Calculated properties

Crystal  Space group  Functional  Average volume per atom [Å³ per atom]  experimental value
Tl2CdSnTe4  I-42m  r2SCAN+rVV10  32.8  volume = 32.02 Å³/atom (175 K, diffraction)
FeRh3PdAl3  R-3m  r²SCAN  13.4  -